* vacancy-ordered double perovskite Rb2SnCl6, -2% uniaxial deformation along [001]: G0W0+BSE exciton binding energy (lowest direct state) 1.330 eV, RI at 589 nm (incl. excitons) 1.702 [measured: unstrained Rb2SnCl6 (Fm-3m): refractive index = 1.665 (powder, at 589 nm, grain immersion in white light)]
* AcInF6 in R-3m, at 8 GPa: HSE06+BSE exciton binding energy (lowest direct state) 1.150 eV, RI at 589 nm (incl. excitons) 1.665
* SrHfF6 in Fm-3m: HSE06+BSE exciton binding energy (lowest direct state) 3.414 eV, energy of the lowest optically active exciton 6.580 eV, RI at 589 nm (incl. excitons) 1.442
* HfO2 in P42/nmc: G0W0+BSE exciton binding energy (lowest direct state) 0.514 eV, RI at 589 nm (incl. excitons) 2.148 [measured: HfO2 (phase not stated): refractive index = 1.95 (infrared)]